Sb2AsS2 [C2/m] | r²SCAN+rVV10 | formation energy -0.23 eV atom⁻¹
Hf2CSe [P63/mmc] | r²SCAN+rVV10 | formation energy -1.35 eV atom⁻¹
RbSbSe2 [P-1] | r²SCAN+rVV10 | formation energy -0.82 eV atom⁻¹
rock-salt MgSe [Fm-3m] | r²SCANh | formation energy -1.50 eV atom⁻¹; vs experiment: formation enthalpy = -293 kJ/mol (powder, tabulated experimental enthalpy)
Sb6As2Te3 [R-3m] | r²SCAN+D4 | formation energy 0.02 eV atom⁻¹
Na2CdSe2 [Ibam] | r²SCAN+rVV10 | formation energy -1.04 eV atom⁻¹
Ca2Si5N8 [Cc] | r2SCAN | formation energy -1.41 eV atom⁻¹
Pa2Os6B [Fm-3m] | r²SCAN+rVV10 | formation energy -0.38 eV atom⁻¹
Sr2PdAl2 [Immm] | r2SCAN | formation energy -0.45 eV atom⁻¹
Sr3CuGa2 [C2/c] | r2SCAN | formation energy -0.32 eV atom⁻¹
NaNb3O6 [Immm] | HSE06 | formation energy -2.56 eV atom⁻¹
Bi3ScS6 [R-3] | r²SCAN+rVV10 | formation energy -0.83 eV atom⁻¹
Y2FeAl8 [P4/mmm] | r2SCAN | formation energy -0.38 eV atom⁻¹
Bi4As2Se3 [P-3m1] | r²SCAN+rVV10 | formation energy -0.23 eV atom⁻¹
C15 HfNi2 [Fd-3m] | PBEsol | formation energy -0.50 eV atom⁻¹
Ti3NbN4 [Pm-3m] | r2SCAN | formation energy -1.73 eV atom⁻¹
ZrMoN2 [P-6m2] | r2SCAN | formation energy -0.99 eV atom⁻¹
Ca2TiRuO6 [P21/c] | r2SCAN | formation energy -2.76 eV atom⁻¹
Bi3O2Se3 [I4/mmm] | r²SCAN+D4 | formation energy -0.79 eV atom⁻¹
TiRh18Zn10B8 [P4/mbm] | r2SCAN | formation energy -0.49 eV atom⁻¹
Ti4N3S [P63/mmc], no spin | r2SCAN | formation energy -1.82 eV atom⁻¹
Ga11Si36C36BiN12 [Cm] | r2SCAN | formation energy -0.34 eV atom⁻¹
BaSr26O27 [Fm-3m] | r²SCAN0 | formation energy -2.95 eV atom⁻¹
BaCaFeN2 [C2/m] | r2SCAN | formation energy -0.76 eV atom⁻¹